First-principles data

crystal & symmetry & case & functional & remark & result & observed \\
\hline
Ta$_{2}$NbGe$_{6}$(001) & No. 21 & 20.4-Å-thick slab & DFT (LDA) & - & work function 4.7 eV & - \\
monoclinic rubidium tantalate & - & - & DFT (LDA) & doubtful: it includes the strain energy of another functional's geometry & energy of formation -3.0 eV per atom & - \\
manganese aluminum boride MAB phase & - & - & DFT (PBEsol) & - & volume 9 Å³ per atom & volume = 9.35 Å³/atom (diffraction) \\
Ge$_{3}$C & No. 160 & neutral Ge vacancy (next to 1 C), 28-atom supercell & DFT (PBEsol) & - & density of states within about 0.4 eV of the Fermi level 0.187 states/eV per atom & - \\